Simulation summary

- 2H-MoSe2 in P63/mmc: rVV10 incompressibility 49 GPa; vs measured: bulk modulus 45.7 GPa (2H, high-pressure X-ray diffraction)
- spinel FeV2O4: PBE+U incompressibility 162 GPa